Calculated properties

When CH3Cl3Sn [Pnma] (+1.2% shear strain between [001] and [010]) is calculated with r²SCANh, the theoretical direct gap E_g,dir is 5.032 eV.
When Ag2VPO6 [C2/m] (-1% biaxial strain in the (100) plane) is calculated with RS-DDH, the theoretical direct gap E_g,dir is 3.853 eV.
We ran HSE on triclinic CaGe2O5 and found that its theoretical direct gap E_g,dir is 4.667 eV.
When ClCs2F5NaSb [I4mm, No. 107] (on the lattice of Cs2NaFeClF5) is calculated with HSE, the theoretical direct gap E_g,dir is 5.339 eV.
When C17H10FN3O2 [P-1] (at 4.5 GPa) is calculated with DFT-LDA, the theoretical direct gap E_g,dir is 2.075 eV.
We ran HSE12 on Hg3I3P [Pm, No. 6] (on the lattice of Hg3AsI3) and found that its theoretical direct gap E_g,dir is 1.582 eV and its hole effective mass m_h* harmonically averaged over directions is 0.477 mₑ.
When In3O8ScSr2 [R-3m, No. 166] is calculated with vdW-DF-cx, the theoretical direct gap E_g,dir is 2.120 eV.
When BeTe [F-43m] is calculated with r²SCAN, the theoretical direct gap E_g,dir is 4.040 eV. Measurements on it find a smallest direct gap of 4.1 eV (zinc blende, 300 K, optical reflection).
We ran HSE12 on C2H6Zn [P21/c, No. 14] (at 8 GPa) and found that its theoretical direct gap E_g,dir is 6.029 eV and its hole effective mass m_h* harmonically averaged over directions is 1.301 mₑ.
We ran HSE06+D3(BJ) on ordered GaTe0.5Se0.5 [P-3m1, No. 164] and found that its theoretical direct gap E_g,dir is 1.321 eV and its hole effective mass m_h* harmonically averaged over directions is 0.273 mₑ. Experimentally, GaTe0.5Se0.5 (alloy, monoclinic, C2/m) has a band gap of 1.8 eV (nanostructure, photoluminescence).
We ran GW (G₀W₀@PBE) on AgCNO [P21/m, No. 11] (at 1.5 GPa) and found that its theoretical direct gap E_g,dir is 4.960 eV.
When C7Br9N [Fdd2] is calculated with M11, the theoretical direct gap E_g,dir is 8.592 eV.
When AsKSr [P4/nmm, No. 129] (on the lattice of KSrSb) is calculated with AM05, the theoretical direct gap E_g,dir is 0.664 eV.
When B3GaN4 [Imm2, No. 44] is calculated with r²SCAN+rVV10, the theoretical direct gap E_g,dir is 2.548 eV.
When ordered In0.6Sc0.4N [C2/m, No. 12] (+3% uniaxial strain along [001], other dimensions held) is calculated with TPSS, the theoretical direct gap E_g,dir is 1.402 eV.
When B-O5Ta2 [C2/c, No. 15] is calculated with evGW0@r²SCAN, the theoretical direct gap E_g,dir is 5.183 eV. Experimentally, O5Ta2 (Amm2) has a band gap of 4.0 eV (powder, diffuse reflectance).
We ran PBE0 on BaO12Sr3Zr4 [P-42m, No. 111] (+0.5% biaxial strain in the (001) plane) and found that its theoretical direct gap E_g,dir is 5.852 eV.
We ran GGA-PBEsol on CaPb2Te3 [Immm, No. 71] (on the lattice of CaSn2Te3) and found that its theoretical direct gap E_g,dir is 1.287 eV.
When AsAuCs2 [Cmcm, No. 63] is calculated with HSE, the theoretical direct gap E_g,dir is 1.589 eV and the hole effective mass m_h* harmonically averaged over directions is 1.000 mₑ.
We ran DD-RSH-CAM on ordered ZnS0.25Se0.75 [Pmn21, No. 31] and found that its theoretical direct gap E_g,dir is 3.124 eV.
We ran OFR2 on tetragonal tungsten bronze K3Li2Nb5O15 [P4/mbm, No. 127] (+3% biaxial strain in the (110) plane) and found that its theoretical direct gap E_g,dir is 2.143 eV. Experiment gives unstrained K3Li2Nb5O15 (P4bm) a band gap of 3.2 eV (298 K).
We ran optB88-vdW on BN4SbSi [R3, No. 146] and found that its theoretical direct gap E_g,dir is 2.780 eV.
When F6PtSr [Fm-3m, No. 225] is calculated with GGA-PBEsol, the theoretical direct gap E_g,dir is 2.584 eV.
We ran HSE06+D3 on Cl3I [P-1, No. 2] and found that its theoretical direct gap E_g,dir is 2.995 eV and its hole effective mass m_h* harmonically averaged over directions is 2.256 mₑ.